formula; symmetry; method; result; experiment
double perovskite La2ZnTiO6; -; HSE06; calculated smallest valence-to-conduction band separation at the same k-point 4.69 eV; band gap 3.9 eV (powder, diffuse reflectance)
NaGaSiO4; P6_3, no. 173; HSE06; calculated smallest valence-to-conduction band separation at the same k-point 5.86 eV; -
Sb2O3; Cmcm, no. 63; HSE06; "calculated smallest valence-to-conduction band separation at the same k-point 3.97 eV; calculated Eg (with SOC) 3.76 eV"; "Sb2O3 (Pccn): band gap 3.32 eV (powder, UV-Vis diffuse reflectance); Sb2O3 (senarmontite, Fd-3m): band gap 4.2 eV"
KIrO4; I4_1/a, no. 88; HSE06; calculated smallest valence-to-conduction band separation at the same k-point 2.30 eV; -